Calculated properties

r2SCAN predicts that ScY₃O₆ [Ia-3] has a volume of 14 Å³/atom.

Boltzmann equation in PET-MAD, on a structure that the potential relaxed and DFT didn't predicts that PtSnSe [Pca21] (temperature: 300) has a mean lattice thermal conductivity at 300 K by the Boltzmann equation in a learned potential of 11.72 W/(m K), a lattice thermal conductivity in its best direction at 300 K by the Boltzmann equation in a learned potential of 12.33 W/(m K), a lattice thermal conductivity in its worst direction at 300 K by the Boltzmann equation in a learned potential of 10.55 W/(m K), a ratio of the best direction's lattice thermal conductivity to the worst's at 300 K by the Boltzmann equation in a learned potential of 1.17, a mean lattice thermal conductivity with one isotope of each element at 300 K by the Boltzmann equation in a learned potential of 11.96 W/(m K) and a mean width of the phonons, as a share of their frequency, at 300 K by the Boltzmann equation in a learned potential of 0.44 %.

r²SCAN+U with the gap of HSE06, with independent particles gives rhodium orthovanadate [I4₁md] (gap: HSE06, wavelength: 450, period: 123, width: 37, height: 185) a film's refractive index n at 450 nm of 3.07 and a film's extinction coefficient k at 450 nm of 2.15.

r2SCAN predicts that MoSb₂O₆ [Aea2] (remark: without LO-TO splitting) has a highest zone-center phonon of 966 cm-1.

HSE06 gives pseudowollastonite-type strontium metagermanate [C2/c] a computed band gap of 5.3 eV. In the lab, it shows a band gap of 5.2 eV (optical transmission).

r²SCAN, with independent particles gives HfZrO2 [P321] a film's extinction coefficient k at 193 nm of 0.85, a film's refractive index n at 193 nm of 1.50 and a thickness for an optical density of 3 at 193 nm of 127 nm.

r2SCAN gives Ag₃YOBr₄ [P4/nmm] a formation energy of -1.4 eV/atom.

r²SCAN+rVV10 gives TlYSe2 [R-3m] a magnetic moment of 0.0 μB/atom.

r2SCAN gives In3GaS4 [R3m] an electronic permittivity by r2SCAN of 6.22.

r2SCAN gives Ti₄La₂O₁₁ [P6₃] a bulk modulus of 173 GPa.

r2SCAN predicts that SnMgBa [P4/nmm] has a magnetic moment of 0.0 μB/atom.

r²SCAN+rVV10 gives a (010) slab of ordered SnTe₀.₅Se₀.₅ [Pmc2₁] a surface energy of 0.3 J/m2.

r²SCAN+rVV10 predicts that Mg2TiN2 [P-3m1] has a formation energy of -1.2 eV/atom.

r²SCAN+rVV10 predicts that a (21-30) slab of NbOF [P6₃mc] has an ionization potential of 4.3 eV.

HSE06 gives Cd2SeS [Pna21] a computed band gap of 1.9 eV.

HSE06 gives calcium yttrium aluminate [I4mm] a computed band gap of 5.1 eV.

r2SCAN gives Si₂O₇B₂ [C2] a volume of 13 Å³/atom.

PBEsol predicts that WTaN₂ [P-6m2] has a volume of 10 Å³/atom.

Meep, on r²SCAN predicts that FeNi₂S₃ [Pnma] (gap: HSE06, wavelength: 193, period: 100, width: 30, height: 150) has a wire-grid extinction ratio at 193 nm of 33.6 dB and a wire-grid transmittance at 193 nm of 26 %.

HSE06 gives ScGa3HO5 [C2/m] a computed least direct gap of 4.41 eV, a density of 4.06 g/cm³ and an energy above competing phases of 38 meV/atom.

r2SCAN gives a (110) slab of magnesium orthostannate [Cmmm] an ionization potential of 7.4 eV.

r2SCAN predicts that rhombohedral dichromium trisulfide has a shear modulus of 56 GPa and a Young's modulus of 134 GPa.

r²SCAN+rVV10 gives WVLiS₄ [Pmma] a formation energy of -1.2 eV/atom.

r²SCAN+rVV10 gives Mg₂AgLuS₄ [Cmmm] a shear modulus of 38 GPa and a Young's modulus of 99 GPa.